Benchmark for C11H6O4 (P-1)

Volume. In the lab it is 10.30 Å³/atom (293 K, diffraction). Calculations give 9.48 Å³/atom with r2SCAN+rVV10.